Computed values

DFT-r2SCAN gives a neutral silver monovacancy (V_Ag) in Au₅AgSb (space group P4/mmm, tetragonal) (cell size N_atoms = 28) a density of states N(E) averaged over approximately E_F ± 0.4 eV of 0.356 states/eV per atom. HISS predicts that the (100) surface of AlB2N2P (space group I-4m2) (5.9 Å film) (remark: doubtful: the cells may differ in a second way, such as a distortion that only some of them made, so their differences needn't come from the stated change) has an electron affinity χ of 3.41 eV. DFT-PBEsol gives Mg4Co3IrSn4 (space group I-42m) a calculated density of 7.160 g cm⁻³, an average nearest-neighbor distance of 2.621 Å, a lattice parameter a of 5.899 Å, a lattice constant c of 12.54 Å, an average distance from Co to its 12 nearest neighbors of 2.759 Å and an average distance from Ir to its 12 nearest neighbors of 2.778 Å. DFT-HSE06 gives LiAuS₂ (space group C2/m, monoclinic) (remark: doubtful: two programs disagree under PBEsol) a lattice parameter a of 7.640 Å and a shortest interatomic distance d_min of 2.352 Å. DFT (LDA) predicts that Mg₃Ga (space group R3̄m, rhombohedral) has a computed VBM–CBM gap of 0.00 eV. mBEEF gives NbFeNiGa (space group I4̄m2, tetragonal) a density of states N(E) averaged over approximately E_F ± 0.2 eV of 0.341 states/eV per atom and a mean carrier speed at the Fermi energy of 2.085 10⁵ m/s. DFT-r2SCAN predicts that gallium substituting for arsenic (Ga_As) in Y₄AsTe₃ (space group Cmmm, orthorhombic) (1/4 substitution) has a density of states N(E) averaged over approximately E_F ± 0.4 eV of 0.406 states/eV per atom. DFT-r2SCAN predicts that a neutral gallium monovacancy (V_Ga) (11-fold site) in ScIr₂Ga₄ (space group R3̄m, rhombohedral) (cell size N_atoms = 49) has an average displacement of first-nearest-neighbor atoms away from the defect site of -0.087 Å and a displacement d_max of the most displaced host atom of 0.253 Å. DFT-PBEsol gives the (001) surface of Tl₂HgSiTe₄ (space group I4̄2m, tetragonal) (10.5 Å slab) an average nearest-neighbor distance of 2.787 Å, a vertical distance between the film's topmost and bottommost nuclei of 9.406 Å and a shortest interatomic distance d_min of 2.483 Å. sX-LDA gives scheelite-type YVO4 (space group I41/a) a computed VBM–CBM gap of 4.50 eV. Measurements on YVO4 (I41/amd) find an optical gap of 3.7 eV (powder, 295 K, inflection point of the photoluminescence excitation edge). DFT-r2SCAN predicts that a neutral niobium monovacancy (V_Nb) (site 1 of 5) in ordered NbAs₀.₁₂₅P₀.₈₇₅ (space group P1, triclinic) (vs. pure elements, 32 atoms/cell) has a defect formation enthalpy ΔH_f of 4.44 eV. DFT-r2SCAN predicts that aluminum substituting for silver (Al_Ag) in silver(I) arsenate (space group P4̄3n, cubic) (with 16.7% aluminum) (remark: doubtful: the average over energy may be far from the value at the Fermi level itself, and can even change the other way) has a density of states N(E) averaged over approximately E_F ± 0.4 eV of 0.266 states/eV per atom.